Computed values

| crystal | symmetry | system | functional | remark | result | observed |
|---|---|---|---|---|---|---|
| PdLaSi | I4_1md | - | DFT (PBEsol) | - | bulk modulus 103 GPa | - |
| ZnTe (zinc telluride) | P6_3mc | - | r2SCAN meta-GGA | without LO-TO splitting | top optical phonon 203 cm-1 | ZnTe (F-43m): highest zone-centre phonon = 176.8 cm⁻¹ (inelastic neutron scattering at room temperature) |
| Zn3HgPb2O6 | P3m1 | - | DFT (PBEsol) | - | volume 15.2 Å³/atom | - |
| GeSbF5 | C2/c | - | HSE06 hybrid DFT | - | calculated band gap 3.66 eV | - |
| Pt3Ti2ZrSi3 | P3m1 | +2% biaxial strain in the (0001) plane | r2SCAN meta-GGA | - | strain normal to the (0001) plane -1.486 % | - |
| In2Ga3AlP6 | P3m1 | - | DFT (PBEsol) | without LO-TO splitting | top optical phonon 445 cm-1 | - |
| Al2GaN3 | Imm2 | - | optB88-vdW | - | volume 11.0 Å³/atom | - |
| IrMo2Si3 | P4/mmm | +3% biaxial strain in the (110) plane | vdW-DF-cx | - | density of states within about 0.2 eV of the Fermi level 0.685 states/eV per atom; energy relative to the unstrained cell 21.47 meV/atom; mean in-plane stress, positive in tension 7.712 GPa | - |